Calculated properties

PET-OMat-S (machine-learned potential) run on I5In4Na (R-3m), ε_biax = +1.2% in the (0001) plane finished: volume per atom = 42.4 Å³ per atom
r²SCAN run on Zn6S3Se2Te (R3m) finished: volume per atom = 22.0 Å³ per atom
GGA-PBEsol run on Br7SrTa (P2_1/m) finished: volume per atom = 38.8 Å³ per atom
r²SCAN run on BaCaIrZn6 (P3m1) finished: volume per atom = 19.8 Å³ per atom
HSE run on kotulskite (PdTe) (P63/mmc) finished: volume per atom = 21.4 Å³ per atom [expt.: volume = 21.17 Å³/atom (diffraction)]
GGA-PBEsol run on CoCuNiW (F-43m) finished: volume per atom = 11.8 Å³ per atom
HSE run on Hg3Mg2S6Zn (P3m1) finished: volume per atom = 23.9 Å³ per atom
r²SCAN+rVV10 run on CoPd7 (Fm-3m) finished: volume per atom = 14.4 Å³ per atom
HSE run on CrCsP2S7 (C2) finished: volume per atom = 27.0 Å³ per atom [expt.: volume = 24.93 Å³/atom (290 K, diffraction)]
DFT-LDA run on rock-salt ZrC (Fm-3m) finished: volume per atom = 12.6 Å³ per atom [expt.: volume = 12.98 Å³/atom (298 K, diffraction)]
r²SCAN run on BaF6Ir (R-3m) finished: volume per atom = 14.7 Å³ per atom [expt.: BaF6Ir (R-3): volume = 14.38 Å³/atom (293 K, diffraction)]
HSE run on ordered Ga0.2In0.6Al0.2N (R3m), -1.5% uniaxial deformation along [11-20] finished: volume per atom = 13.5 Å³ per atom
SevenNet-0 (machine-learned potential) run on MgNOY (Pca2_1) finished: volume per atom = 13.3 Å³ per atom
rVV10 run on C28H14Cl2N4 (P-1) finished: volume per atom = 10.6 Å³ per atom [expt.: volume = 11.19 Å³/atom (274 K, diffraction)]
r²SCAN run on Mg2O6PbZr (R3) finished: volume per atom = 11.8 Å³ per atom
BEEF-vdW run on Li4RuO4 (I4/m) finished: volume per atom = 10.5 Å³ per atom
GGA-PBEsol run on Ag4Au3 (Immm), +2.25% uniaxial deformation along [100] finished: volume per atom = 16.8 Å³ per atom
BLYP run on B2La2N2PdRh (P-4m2) finished: volume per atom = 15.1 Å³ per atom
HSE12s run on Co2BC3 (Fmmm) (remark: doubtful: it relaxed to a cell whose proportions differ from the given one's by over 8%) finished: volume per atom = 8.5 Å³ per atom
GGA-PBEsol run on B2FeW (Pnma), +1% uniaxial deformation along [001] finished: volume per atom = 9.1 Å³ per atom
GGA-PBEsol run on In2NiZr6 (P-62m) finished: volume per atom = 20.9 Å³ per atom
revTPSS run on MoRu5 (Cmmm), under an applied pressure of 6 GPa finished: volume per atom = 13.5 Å³ per atom
r²SCAN run on Ga2Mg3Pd4 (P-3m1), ε_biax = +2.4% in the (0001) plane finished: volume per atom = 15.9 Å³ per atom
rev-vdW-DF2 run on AsCl5 (P63/mmc) finished: volume per atom = 28.1 Å³ per atom